Simulation summary

Rh3Te4 [No. 166] was studied in OFR2, where its density of states within about 0.2 eV of the Fermi energy equals 0.772 states/eV per atom.

Within hybrid DFT (HSE06), La5Pb4 [No. 12] is found to have a computed band gap of 0.00 eV.

Within DFT (PBEsol), K2PtBr6 [P4/mnc] (+1.5% biaxial strain in the (001) plane) is found to have a computed direct band gap of 1.276 eV.

Within DFT (PBEsol), Cu2GaAlO4 [No. 164] is found to have an elastic stiffness coefficient c33 of 539.1 GPa, an elastic stiffness coefficient c44 of 33.55 GPa, a ν_VRH of 0.321, a longitudinal wave velocity of the polycrystalline aggregate of 6.846 km s⁻¹, a transverse acoustic velocity v_T in polycrystalline form of 3.514 km s⁻¹ and a Debye characteristic temperature from elastic data of 536.3 K.

Within DFT (PBEsol), PuCu2Si2 [No. 139] is found to have an E_f of -0.53 eV/atom.

ZrCu4Zn [F-43m] was studied in hybrid DFT (HSE06), where its ν_VRH equals 0.297, its longitudinal wave velocity of the polycrystalline aggregate equals 5.072 km s⁻¹, its transverse acoustic velocity v_T in polycrystalline form equals 2.727 km s⁻¹ and its Debye characteristic temperature from elastic data equals 376.9 K.

Within DFT (r2SCAN), HfCuPb [No. 62] is found to have a volume of 19.3 Å3/atom.

Cs3FeO4 [I4/mmm] was studied in vdW-DF-C09, where its total magnetic moment per atom equals 0.60 μ_B/atom.

Within r2SCAN+D3(BJ), IrO2 [No. 166] is found to have a volume of 11.8 Å3/atom. When IrO2 (P42/mnm) is measured, the volume is 10.68 Å³/atom (diffraction).

Sr2ZrSnO6 [No. 123] was studied in MACE-MPA-0 (machine-learned potential), where its volume equals 14.3 Å3/atom.

ScKS2O8 [C2/m] (on the lattice of ScAgS2O8) was studied in hybrid DFT (HSE06), where its computed direct band gap equals 6.376 eV and its median of the optical transition energies equals 14.39 eV.

Sc2Rh4SnGe [No. 129] was studied in DFT (r2SCAN) (remark: doubtful), where its density of states within about 0.4 eV of the Fermi energy equals 0.305 states/eV per atom.

Within r2SCAN+rVV10, YHf4Fe5 [No. 123] is found to have a density of states within about 0.2 eV of the Fermi energy of 0.240 states/eV per atom.

Bi2InS4I [C2/m] (-3% biaxial strain in the (001) plane) was studied in hybrid DFT (HSE06), where its computed band gap equals 2.09 eV.

Within PET-OMAD-S (machine-learned potential), AgInS2 [P3m1] is found to have a lowest q = 0 optical phonon frequency ν_opt (minus sign if imaginary) of 26.37 cm⁻¹.

Within DFT (PBEsol), NbNi5 [No. 12] is found to have a lowest q = 0 optical phonon frequency ν_opt (minus sign if imaginary) of 167.6 cm⁻¹.